First-principles data

Task: estimate the SevenNet-0 (machine-learned potential) result for cubic Fe₃O₄ (applied [110]–[001] shear of +4.5%).
Answer: energy relative to the unstrained cell -0.306 meV/atom and shear stress 1.782 GPa

Q: What does DFT-PBEsol give for trigonal NaAlW₂O₈ in P3̄m1?
A: The volume is 14.1 Å³ per atom.

Task: estimate the PET-OMat-S (machine-learned potential) result for hexagonal Ru₉Co in P6̄m2.
Answer: volume 13.5 Å³ per atom

Task: estimate the SevenNet-0 (machine-learned potential) result for trigonal MgBeCd₄Se₆ in P3m1.
Answer: formation energy -0.69 eV per atom

Q: What does DFT-r2SCAN give for hexagonal Fe₆GaGe in P6̄m2 (-2% biaxial strain parallel to (0001))?
A: The volume is 11.9 Å³ per atom.

Q: What does GW (G₀W₀@r2SCAN) give for monoclinic SnPtSSe₃ in Pm?
A: The computed band gap is 1.39 eV.

Q: What does GW (G₀W₀@r2SCAN) give for orthorhombic Al₄CO₄ in Cmc2₁?
A: The computed smallest direct gap is 6.221 eV and the median energy of the optical transitions is 11.71 eV.

Q: What does DFT-r2SCAN give for beta-USi2 in P6/mmm (+1% biaxial strain in the (10-10) plane)?
A: The lowest optical phonon at the zone centre (negative if imaginary) is 56.38 cm⁻¹.

Q: What does TPSS give for orthorhombic LiCuZnHfS₄ in P222 (under uniaxial strain of +1% in the [010] direction)?
A: The mean electron effective mass is 0.51 electron masses.

Q: What does AK13 give for Sb4Ta2O11 in P-1 (-1.5% biaxial strain in the (001) plane)?
A: The hole mass (harmonic mean over directions) is 3.010 m_e.

Task: estimate the DFT-PBEsol result for Fe3Co2 in P-3m1 (-1.5% biaxial strain in the (0001) plane).
Answer: volume 12.0 Å³ per atom

Q: What does DFT-r2SCAN give for SrCu2SiS4 in I-42m?
A: The computed smallest direct gap is 1.720 eV.
As measured, SrCu2SiS4 (P31) has a smallest direct gap of 3.4 eV (powder, diffuse reflectance).

Task: estimate the BLYP+D3(BJ) result for rhombohedral ZnSiO₃ in R3c.
Answer: formation energy -2.23 eV per atom
In the lab, ZnSiO3 (phase not stated) shows a formation enthalpy of -1262 kJ/mol.

Task: estimate the EAM (force field) result for orthorhombic Fe₃PdPtNi₇ in Pmmm.
Answer: lowest optical phonon at the zone centre (negative if imaginary) 84.01 cm⁻¹

Task: estimate the DFT-r2SCAN result for tetragonal Co₄AgRu₅ in P4/mmm (under uniaxial strain of -1% in the [100] direction).
Answer: computed band gap 0.00 eV

Q: What does DFT-PBEsol give for tetragonal WMo₂Ni₂ in I4mm (under uniaxial strain of -2.4% in the [001] direction)?
A: The computed band gap is 0.00 eV.